DFT results

compound & symmetry & theory & remark & result & observed \\
\hline
Ca2SiB2O7 & P-421m & r2SCANh & - & V/N 10.0 A^3/atom & volume 10.19 Å³/atom (diffraction) \\
monoclinic Ga1 Tb3 Te2 & #12 & r2SCAN & 4f levels left out & calculated band gap 0.00 eV & - \\
EuVO4 & I41/amd & r2SCAN & - & formation energy from the elements -2.98 eV per atom & - \\
full-Heusler Ni2HfSn & Fm-3m & r2SCAN & - & second-highest principal plasma energy divided by the highest 1; solar absorptance of a flat surface 52 %; visible light transmission (VLT) at 200 nm film thickness 0.00 %; localized surface plasmon resonance quality factor −ε$_1$/ε$_2$ at 555 nm 0.00; reflectance R at λ = 555 nm 45 %; reflectance contrast between polarisations at 555 nm 0 points & - \\